HgCo<sub>2</sub>O<sub>4</sub> (mercury cobalt oxide) (P2<sub>1</sub>/m, #11) by r²SCAN+U → net magnetic moment μ 0.00 μB/atom
F7 Ge2 Sc1 (C2, #5) by r²SCAN+D4 → net magnetic moment μ 0.00 μB/atom
dilithium nickel tetrafluoride (Imma, #74) by r²SCAN+U → ρ 3.49 g/cm³, formation energy with respect to competing phases 6 meV/atom; vs experimental value: Li2NiF4 (inverse spinel, Fd-3m): density = 3.44 g/cm³
NbBeZn (Imma) by PBE → average volume per atom 13.3 A^3/atom
Cs3Na2SnAs3 (P-62m) by r²SCAN+rVV10 → net magnetic moment μ 0.00 μB/atom
tin(II) oxide (Iba2, #45) by optB86b-vdW → average volume per atom 19.8 A^3/atom; vs experimental value: SnO (P4/nmm): volume = 18.13 Å³/atom (296 K, diffraction)
Cl2 Hf2 In3 N1 (P-3m1, #164) by r²SCAN+rVV10 → net magnetic moment μ 0.00 μB/atom
Li<sub>2</sub>ZnGe (lithium zinc germanide) (P6<sub>3</sub>/mmc, #194) by r2SCAN → room-temperature resistivity 27.5 uOhm cm
CrSBr (P42/mmc), transition: Curie by r²SCAN fit to orders → θ<sub>CW</sub> (fit to energies of magnetic configurations) 262 K, magnon bandwidth W from a fit to the energies of magnetic configurations 66 meV, spin-wave stiffness D from energy mapping 26 meV Å²; vs experimental value: CrSBr (Pmmn): highest magnon energy = 45 meV (roughly, by inelastic neutron scattering, on single crystals)
mercurous perrhenate (R-3, #148) by r²SCAN+rVV10 → calculated bandgap 3.73 eV
Cs<sub>2</sub>MgHgBr<sub>6</sub> (cesium magnesium mercury bromide) (Fm-3m, #225) by r²SCAN+rVV10 → heat of formation -1.51 eV/atom
LaHTe (P4/nmm) by HSE06 → calculated smallest direct gap 0.55 eV
PrIr2Si2 (P4/nmm) by PBEsol, Reuss's bound at 300 K → Reuss lower bound on the bulk modulus at T = 300 K from GGA-PBEsol 180 GPa
Hg2HfCl6 (P-1) by rev-vdW-DF2 → ρ 5.61 g/cm³
NbS2Br2 (P-1) by HSE06 → calculated bandgap 2.43 eV
hexagonal manganese monoarsenide by r2SCAN → maximum on-site magnetic moment 3.73 μB, magnetization 1.23 T, modulus of the electron spin polarization P(E<sub>F</sub>) 7 %, energetic preference for ferromagnetism over the lowest-lying alternative ordering 75 meV per magnetic atom; vs experimental value: ordered moment = 3.3 μB (for Mn, 4 K, neutron diffraction), saturation magnetisation = 1.09 T (extrapolated to 0 K)
CaZnP<sub>2</sub> (calcium zinc phosphide) (R-3m, #166) by r2SCAN → maximum on-site magnetic moment 0.46 μB, magnetization 0.00 T, modulus of the electron spin polarization P(E<sub>F</sub>) 0.0 %, energetic preference for ferromagnetism over the lowest-lying alternative ordering -34.1 meV per magnetic atom
InAsF6 (R-3) by G₀W₀@r²SCAN (with r²SCAN's spin-orbit coupling added) → calculated smallest direct gap from G0W0 with spin-orbit coupling 7.21 eV, calculated energy difference between the lowest direct and fundamental quasiparticle gaps (G₀W₀ including spin–orbit coupling) 0.15 eV
Mg<sub>3</sub>GaN<sub>3</sub> (magnesium gallium nitride) (R3m, #160) by r2SCAN (remark: without LO-TO splitting) → highest optical phonon frequency at Γ 703 cm^-1
Ba-Ni-Zn-Al compound BaNi<sub>2</sub>Zn<sub>3</sub>Al<sub>6</sub> (P6/mmm, #191) by PBEsol → net magnetic moment μ 0.00 μB/atom
LiCu<sub>3</sub>S<sub>2</sub> (lithium copper sulfide) (P-4m2, #115) by HSE06 → calculated smallest direct gap 1.17 eV, ρ 5.01 g/cm³, formation energy with respect to competing phases 31 meV/atom
LiTl<sub>2</sub>YCl<sub>6</sub> (lithium thallium yttrium chloride) (R-3, #148) by r²SCAN+rVV10 → heat of formation -2.02 eV/atom
Y4PdAg3 (Im-3m) by r2SCAN → integrated solar absorptance A<sub>sol</sub> of an optically flat surface 38 %, Q<sub>LSP</sub> (−ε′/ε″) at 633 nm 0.31, reflectance at 633 nm 45 %, light transmittance τ<sub>v</sub> of a layer of thickness 10 nm under daylight illumination 50 %, variation of reflectance R with polarisation at 633 nm 0 points, ω<sub>p</sub>,mid/ω<sub>p</sub>,max (principal values) 1
Li-Rh compound LiRh<sub>3</sub> (Imm2, #44) by PBEsol → room-temperature resistivity 11.4 uOhm cm